Calculated properties

1. Ni2Al5 (space group C2/m), (110) surface, 10.6 Å film: PET-OMat-S (machine-learned potential) surface energy 1.27 J/m²
2. KNa2BN2 (space group I4/mmm), Zn substituting for Na, 1 in 10: MACE-MPA-0 (machine-learned potential) substitution energy 1.11 eV
3. CdO (space group F-43m), neutral Cd vacancy, 32-atom cell: DFT (LDA) net spin moment of the cell 1.996 μB, largest spin moment on one atom 0.301 μB
4. defect chalcopyrite ZnAl$_2$Se$_4$: DFT-r2SCAN volume 24.2 Å³ per atom [measured: volume 23.58 Å³/atom (diffraction)]
5. CSi3 (space group P3m1), (11-20) surface, 3.4 Å film: PBE+D3(BJ) (remark: doubtful: it includes the strain energy of another functional's geometry) surface energy 0.81 J/m²
6. PdSn, (100)-cut slab, thickness of about 9 Å, with substitution of the outermost Sn by Si: PW91 density of states within about 0.2 eV of the Fermi level 0.458 states/eV per atom
7. CoNi3Al4 (space group Im-3m), neutral Ni-on-Al antisite, 32-atom cell: DFT-r2SCAN density of states within about 0.4 eV of the Fermi level 0.389 states/eV per atom, spin polarisation near the Fermi level -4.09 %, largest spin moment on one atom 1.292 μB
8. ordered HfS$_{0.5}$Se$_{0.5}$Te (space group P3m1, #156), neutral interstitial H ($\mathrm{H_{i}}$), 24-atom supercell: PBE+D3(BJ) largest shift of a host atom 0.147 Å
9. ordered W$_{0.5}$Mo$_{0.5}$Te$_2$ (space group Cm, #8): vdW-DF2 calculated smallest direct gap 1.060 eV
10. Hf$_2$CSn MAX phase, neutral C vacancy defect ($\mathrm{v_{C}}$), 32-atom supercell, referenced to the pure elements: MACE-MPA-0 (machine-learned potential) formation energy 3.30 eV
11. Bi2O2Se (space group I4/mmm), (101) surface, 3.7 Å film: DFT-PBE mean distance to the nearest neighbour 2.294 Å, distance between the film's outermost nuclei 1.974 Å, shortest distance between two atoms 2.125 Å
12. spinel MgAl$_2$Se$_4$: DFT-PBEsol highest zone-centre vibration of the computed cell 367.3 cm⁻¹, Poisson's ratio (Hill average) 0.325, longitudinal speed of sound in a polycrystal 4.981 km/s, transverse speed of sound in a polycrystal 2.535 km/s, elastic Debye temperature 301.6 K